Calculated properties

Within PBE, MoN in P63/mmc is found to have a DOS near EF (about ±0.2 eV) of 0.393 states/eV per atom.
GdYGe₂ in Amm2, orthorhombic was studied in PBEsol, where its V/N equals 22.3 Å³ per atom.
The (101̄0) surface plane of Ge₃C in P6₃mc, hexagonal (d_slab = 12.5 Å) was studied in PBEsol (remark: doubtful: the reference from which the result counts may be unsound), where its γ_surf equals 0.40 J/m^2.
Within PW91, Mg₃ZnO₄ in Pm3̄m, cubic is found to have a formation energy of -2.41 eV atom⁻¹.
The (1 0 0) surface plane of PdPb₂Sn₂ in P2/c, monoclinic (d_slab = 6.0 Å) was studied in PET-MAD-S 1.6 (machine-learned potential), where its γ_surf equals 0.25 J/m^2.
The neutral point defect V_Si (site 2 of 2) in MoSi₂C₃ in P3m1, trigonal (pure-element reservoirs, 24-atom supercell) was studied in optB86b-vdW (remark: doubtful: it includes the strain energy of another functional's geometry), where its defect formation energy equals 4.90 eV.
Within PBEsol, GePbSi₂C₃Sn in Cm, monoclinic is found to have an average distance d_avg from Si to the 3 nearest atoms of 1.950 Å and an average distance d_avg from Pb to the 3 nearest atoms of 2.332 Å.
Within MACE-MPA-0 (machine-learned potential), Ba₃Al₂Si₂ in Immm, orthorhombic is found to have a V/N of 31.3 Å³ per atom. Measurements on Ba3Al2Si2 (Immm) find a volume of 29.86 Å³/atom (diffraction).
Within r²SCAN+rVV10+SOC, the (101̄0) surface plane of AuCuSn₂ in P3̄m1, trigonal (d_slab = 3.7 Å) (remark: doubtful: it includes the strain energy of another functional's geometry) is found to have a γ_surf of 0.81 J/m^2.
In₃GaP₂As₂ in R3m, rhombohedral was studied in AM05, where its computed E_gap (HOMO-LUMO) equals 0.052 eV.
Within PBEsol, the (1 0 0) surface plane of Ga₂AlSbAs₂ in Imm2, orthorhombic (d_slab = 6.2 Å) (remark: doubtful) is found to have a work function φ of 4.82 eV.
Within RPBE, CoAu in P4/mmm, tetragonal is found to have a net magnetic moment μ of 0.92 Bohr magnetons per atom.
WC in R3m, rhombohedral was studied in LDA, where its DOS near EF (about ±0.4 eV) equals 0.410 states/eV per atom.
Within PBEsol, Na₃PN₂O₆ in Imm2, orthorhombic is found to have a formation energy of -1.22 eV atom⁻¹.
The (010) surface of Sb4Se3Te3 in C2/m (8.3 Å film) was studied in HSE06, where its computed E_gap equals 1.37 eV. Experiment gives bulk Sb2Se1.5Te1.5 (alloy) an optical gap of 0.09 eV (optical properties).
Within rev-vdW-DF2, the (112̄0) surface plane of Cd₃S₂Se in P3m1, trigonal (d_slab = 6.4 Å) (remark: doubtful: it includes the strain energy of another functional's geometry) is found to have a γ_surf of 0.48 J/m^2.